Calculated properties

| compound | space group | case | theory | computed smallest direct gap [eV] | energy relative to the unstrained cell [meV/atom] | mean in-plane stress, positive in tension [GPa] | experiment |
|---|---|---|---|---|---|---|---|
| Cs2SnCl2I2 | I4/mmm | +1.6% biaxial strain in the (100) plane | HSE06 | 2.179 | 1.922 | 0.416 | unstrained Cs2SnCl2I2 (I4/mmm): optical gap = 2.62 eV |